vdW-DF3-opt1 gives monoclinic SiH4 [#15] (external pressure of 8 GPa) a volume of 7.7 Å³ per atom. PBEsol gives tetragonal Sc6Ru4CuAu [#139] a volume of 16.5 Å³ per atom. r2SCAN predicts that rhombohedral Pb4HgS5 [#166] has a volume of 25.4 Å³ per atom. rVV10 gives monoclinic C7H11NO4 [#4] (external pressure of 1 GPa) a volume of 7.5 Å³ per atom. In the lab, C7H11NO4 (P21) at ambient pressure shows a volume of 8.09 Å³/atom (100 K, diffraction). rVV10 predicts that C12H4I4Se2S4 [P-1] (at 4 GPa) has a volume of 15.5 Å³ per atom. r2SCAN gives Ba2BiI [P4/mmm] a volume of 45.8 Å³ per atom. HSE03 gives trigonal MgLu2S3 [#164] a volume of 19.0 Å³ per atom. MACE-MPA-0 (machine-learned potential) gives monoclinic BaZrPbO5 [#15] (biaxial ε∥ = -0.5%, (100) plane) a volume of 17.2 Å³ per atom. PBEsol gives orthorhombic CsAlTe2 [#71] a volume of 40.2 Å³ per atom. PBEsol gives tetragonal Cs2InH5 [#123] a volume of 21.0 Å³ per atom. r2SCAN gives VRuCoPd [Pmmm] a volume of 12.7 Å³ per atom. SevenNet-l3i5 (machine-learned potential) gives monoclinic Sn4GeSiC2 [#6] (uniaxially strained by +1.5% along [100]) a volume of 24.3 Å³ per atom. PET-OMat-S (machine-learned potential) gives orthorhombic NbRhCu2Ni2 [#44] a volume of 12.6 Å³ per atom. SevenNet-l3i5 (machine-learned potential) gives tetragonal CaLaAg [#107] a volume of 31.8 Å³ per atom. HSE06 gives Sr4Hf3TiO11 [Pm] a volume of 14.1 Å³ per atom. HSE06 gives trigonal Li3AcSb2 [#164] a volume of 24.3 Å³ per atom.